C12H12N2O7 (P21212): theory against experiment

Volume: calculated: r²SCAN+rVV10 9.13 Å³/atom | measured: 9.60 Å³/atom (296 K, diffraction)